1. CuIr2B (#63), (1 1 0) slab: r²SCAN surface energy 2.22 J/m²
2. Mo2Ba3O9 (#167): r²SCAN density 6.02 g/cm³, energy above competing phases 8 meV/atom, cohesive energy 5.86 eV/atom
3. AcFeO3 (R-3c): r2SCAN+U volume 12.7 Å³ per atom
4. Lu2Si2O7 (P41212), F on O's site: the study of a defect (r2SCAN, against HSE06's band edges) defect's formation energy in mid-gap, under the growth that favours it 0.16 eV
5. Pd2Fe2Li (#139): r²SCAN formation energy -0.20 eV per atom
6. Sn7MoMg8Sb15I (#1): r2SCAN+rVV10 bulk modulus 38 GPa
7. ordered Cd0.75Zn0.25S (#215), (3 3 1) slab: r²SCAN surface energy 0.62 J/m²
8. Zr15CuBi16O56 (#1): r²SCAN volume 14.7 Å³ per atom
9. N8O15PdP8F48 (#6): HSE06+D3 calculated band gap 3.10 eV
10. Co4Mn2Y3 (#141): r²SCAN magnetic moment 1.09 μB per atom
11. Cu4Ba3Si2 (#65), compare: mixture: PBEsol against the same mixture relaxed again energy in PBEsol above the mixture of its competing phases 123 meV per atom
12. AlMgLuSiO6 (#7): r²SCAN bulk modulus 234 GPa
13. SnCu4Li (#216): r²SCAN formation energy -0.10 eV per atom
14. Zr2KO2N (#194): r²SCAN formation energy -2.33 eV per atom
15. Ni6Ho3Ge2 (#229): r²SCAN density 9.83 g/cm³, energy above competing phases 25 meV/atom, states at Fermi level 0.29 per eV per atom
16. Ru15Ti16Sb (#225), isolated Sb solute atom: r²SCAN (remark: with the Sb on Ti) heat of solution of the dopant -0.55 eV, heat of solution of the dopant at saturation 0.03 eV, change of volume by one atom of the dopant 4.0 Å³, binding energy of the dopant with a vacancy 0.29 eV
17. Cr10Al4O21 (#146), (11-20) slab: r²SCAN (remark: may be polar) surface energy 2.44 J/m²
18. Ba2P (R-3m): r2SCAN+rVV10 (remark: the magnetic order is undecided) largest atomic moment 0.05 μB, magnetisation 0.07 T, size of the spin polarisation at Fermi level 34 %
19. ordered Cs0.5K0.5Se (#26), (0 1 0) slab: r2SCAN+rVV10 semilocal ionisation energy 2.50 eV, semilocal electron affinity 0.98 eV
20. Hf3CuCa4O12 (#2): r²SCAN volume 12.2 Å³ per atom
21. WY2O6 (#150): r²SCAN volume 13.3 Å³ per atom; vs measured: WY2O6 (P212121): volume 12.98 Å³/atom (diffraction)
22. NbTi2ScZn2O10 (#57), (1 1 0) slab: r²SCAN surface energy 0.98 J/m²
23. Al4BeMgSi2N8 (#6): r²SCAN density 3.23 g/cm³, energy above competing phases 33 meV/atom, cohesive energy 5.69 eV/atom
24. Ta3B2C2 (#187): r²SCAN volume 10.2 Å³ per atom